Calculated properties

1. AlGa₇P₂As₆ (R3): PET-OMat-S+D3(BJ) (machine-learned potential) (remark: without LO-TO splitting) highest zone-center phonon frequency 403 cm⁻¹
2. Zn₂CdMgO₄ (P3m1): SevenNet-0+D3(BJ) (machine-learned potential) (remark: without LO-TO splitting) highest zone-center phonon frequency 589 cm⁻¹
3. Ga₂InAs₃ (I4̄m2), +2.4% (001) biaxial strain, out-of-plane dimension fixed: PBE+D3(BJ) (remark: without LO-TO splitting) highest zone-center phonon frequency 240 cm⁻¹
4. SnPb₄Te₅ (I4/mmm): DFT (PBEsol) (remark: without LO-TO splitting) highest zone-center phonon frequency 109 cm⁻¹
5. FeMn₃As₄ (Pm): SevenNet-l3i5 (machine-learned potential) (remark: without LO-TO splitting) highest zone-center phonon frequency 257 cm⁻¹
6. aluminum nitride, biaxially strained by +1.2% in the (0001) plane: PBE+D4 (remark: without LO-TO splitting) highest zone-center phonon frequency 718 cm⁻¹ [expt.: AlN (F-43m): highest zone-centre phonon 646 cm⁻¹ (film, infrared spectroscopic ellipsometry)]
7. hexagonal molybdenum phosphide, +2.4% (0001) biaxial strain, out-of-plane dimension fixed: optB88-vdW (remark: without LO-TO splitting) highest zone-center phonon frequency 370 cm⁻¹ [expt.: unstrained MoP (P-6m2): highest zone-centre phonon 409 cm⁻¹ (single crystal, Raman at room temperature)]
8. niobium mononitride (I4₁md): DFT (PBE) (remark: without LO-TO splitting) highest zone-center phonon frequency 570 cm⁻¹